SnBi6Se10 [R-3m] / r²SCAN and r²SCAN+rVV10 / ε(0) 74
Zn3Te2Se [Cc] / r²SCAN and r²SCAN+rVV10 / ε(0) 10
double perovskite ScCa2SbO6 / r2SCAN / ε(0) 18
Ba2AlRuO6 [Fm-3m] / r²SCAN and HSE06 / ε(0) 28
CsC2AsH6Se2 [C2/c] / r2SCAN / ε(0) 5
TaNbV2O6 [R3] / r²SCAN+U and HSE06 / ε(0) 19
Ni3Ag2F8 [C2/m] / r²SCAN+U and HSE06 / ε(0) 5
SrSiTeO6 [P312] / r2SCAN / ε(0) 9
Al2GaBiSe6 [C2/c] / r²SCAN and r²SCAN+rVV10 / ε(0) 13
pyrite-type ZnSe2 / r2SCAN / ε(0) 21
TiCoO3 [R-3] / PBEsol+U / ε(0) 23; vs measured: static permittivity 19.5 (ceramic, microwave frequency)
CoMgSr3O6 [C2/c] / r²SCAN+U and HSE06 / ε(0) 12
SrH4P2O4 [C2/c] / r²SCAN and r²SCAN+rVV10 / ε(0) 5
V2Mg2O7 [C2/c] / r2SCAN / ε(0) 7; vs measured: V2Mg2O7 (P-1): static permittivity 10.5 (polycrystal, microwave dielectric measurement)
Tl3SbS4 [P-1] / r²SCAN and r²SCAN+rVV10 / ε(0) 22
La2ZnMnO6 [C2/m] / r²SCAN+U and HSE06 / ε(0) 27